Calculated properties

Crystal & Symmetry & Case & experimental value & Theory & Remark & Result \\
\hline
Pb3SeTe2 & I4/mmm & at p = 3 GPa & - & DFT (PBEsol) & - & volume 30.1 Å³ per atom \\
AuRbCl4 & C2/c & - & b = 5.902 Å (crystal structure determination, on the paper's own axes), density 4.02 g/cm³ (pycnometry) & DFT (r2SCAN) & - & lattice constant a 12.39 Å; lattice constant b 5.873 Å; lattice constant c 9.951 Å; density 3.966 g/cm³; mean distance to the nearest neighbour 2.487 Å; β of the conventional cell 101.2 ° \\
GaHg2NaS4 & Ama2 & - & - & GW (G0W0@HSE06) & - & theoretical band gap 1.70 eV \\
NaZnCoH6 & P312 & - & - & SevenNet-0+D3(BJ) (machine-learned potential) & without LO-TO splitting & highest zone-center phonon 1658 cm⁻¹ \\
Pb2Pd6Sc & P-62m & - & - & DFT (PBEsol) & - & volume 17.2 Å³ per atom \\
BiCo2AsS2 & P21 & - & - & PBEsol+U & - & electron effective mass 1.82 electron masses \\
chalcopyrite GaAgSe2 & - & at p = 2 GPa & GaAgSe2 (I-42d) at ambient pressure: volume 24.26 Å³/atom (diffraction) & DFT (r2SCAN) & - & volume 24.1 Å³ per atom \\
BaSbAs2 & C2/m & at p = 1 GPa & - & PET-MAD-S 1.6 (machine-learned potential) & - & volume 29.5 Å³ per atom \\
HgLi2SiSe3Te & P1 & P1 configuration, 67% heteroatomic pairs & - & DFT (PBEsol) & - & volume 25.4 Å³ per atom \\
MoCs2I3Br3 & P-3m1 & (0001) plane strained biaxially by +1% & - & PET-OMat-S (machine-learned potential) & - & volume 43.3 Å³ per atom \\
Ir4Nb3Ge4 & Immm & - & - & DFT (PBEsol) & - & volume 15.7 Å³ per atom \\
MgSn2Sb2 & R-3m & - & - & OFR2 & - & volume 27.6 Å³ per atom \\
Fe6MnGe & P-6m2 & +3.6% [11-20] uniaxial strain, lateral dimensions fixed & - & DFT (PBEsol) & doubtful & magnetic moment 0.85 μB per atom \\
B2 TiNi & Pm-3m & at p = 16 GPa & TiNi (B2, Pm-3m) at ambient pressure: bulk modulus 140 GPa & DFT (r2SCAN) & - & bulk modulus 237 GPa \\
Si2H2Cl4 & P21/c & - & - & hybrid DFT (HSE06) & doubtful & electron effective mass 1.68 electron masses \\
Sc4AsS4 & C2/m & +4.5% uniaxial strain parallel to [100] & - & hybrid DFT (HSE06) & - & density of states within about 0.2 eV of the Fermi level 0.231 states/eV per atom \\